Computed values

Calculations on rhombohedral Cr1 Ga1 O6 V2 (R3) with DFT-HSE06 yield a computed band gap of 3.00 eV. With DFT-HSE06, we obtain for monoclinic Ga3 S1 Te2 (C2/m) a computed band gap of 1.63 eV. Calculations on cubic pyrochlore Y2Ge2O7 with DFT-HSE06 yield a computed band gap of 5.28 eV. With DFT-r2SCAN, we obtain for hexagonal Nb1 P4 Si2 (P63/mmc) a computed band gap of 0.00 eV. With DFT-HSE06, we obtain for monoclinic Ba2 F4 Te1 Zn1 (Pm) a computed band gap of 2.69 eV. Calculations on cubic Cu3 Hf1 Se4 (P-43m) with DFT-r2SCAN yield a computed band gap of 0.00 eV. Calculations on orthorhombic Mn6 Na1 O18 Sr5 (Cmc21) with DFT-r2SCAN yield a computed band gap of 0.00 eV. Calculations on rhombohedral Er1 F1 Ni15 O55 Y16 (R3m) with r2SCAN+U (remark: 4f levels left out) yield a computed band gap of 0.72 eV. As measured, Ga1 Se1 (phase not stated) has a band gap of 2.0 eV (approximate value). With DFT-HSE06, we obtain for trigonal Ga1 Se1 (P-3m1) a computed band gap of 1.49 eV. Calculations on cubic Cs6 F8 Te1 Zr1 (Fm-3m) with r2SCAN+rVV10 yield a computed band gap of 1.93 eV. With DFT-HSE06, we obtain for hexagonal Al2 Sb2 Sr4 Te3 (P63/mmc) a computed band gap of 1.06 eV. Calculations on monoclinic O2 S1 Se1 Zr2 (P21) with DFT-HSE06 yield a computed band gap of 3.17 eV. Calculations on orthorhombic Be1 Cd1 S4 Zn2 (Pmn21) with DFT-HSE06 yield a computed band gap of 3.55 eV. With r2SCANh, we obtain for PtGe11O24 (C2/c) a computed band gap of 3.43 eV. Calculations on orthorhombic Cd1 Hg2 Se2 Te1 (Cmc21) with DFT-HSE06 yield a computed band gap of 0.45 eV. With DD-r2SCANH with spin-orbit coupling, we obtain for tetragonal Hf1 O6 Pb2 (P42/mnm) a computed band gap of 2.64 eV. Calculations on orthorhombic Ba1 Be2 O3 (Cmcm) with an optimally tuned hybrid with spin-orbit coupling yield a computed band gap of 8.08 eV. With DFT-r2SCAN, we obtain for tetragonal Al3 F11 H4 Rb6 (P-42m) a computed band gap of 5.31 eV. With DFT-HSE06, we obtain for cubic La2 O12 Rb3 Ta3 (Ia-3d) a computed band gap of 6.04 eV. Calculations on tetragonal Ag4 Al4 Ge1 Te16 Zn7 (P-4) with HSEsol yield a computed band gap of 0.93 eV. Calculations on cubic K4 S4 Sn1 (P-43n) with DFT-HSE06 yield a computed band gap of 3.82 eV. When Ta2Se (P4/nmm) is measured, the band gap is 0 eV (a metal, no gap). With r2SCAN+rVV10, we obtain for Ta2Se (P4/nmm) a computed band gap of 0.00 eV. With DFT-HSE06, we obtain for monoclinic O20 Sr5 Ta6 (P21) a computed band gap of 4.08 eV. Calculations on cubic Ca3 Na1 S3 Si1 (I-43m) with DFT-HSE06 yield a computed band gap of 2.42 eV.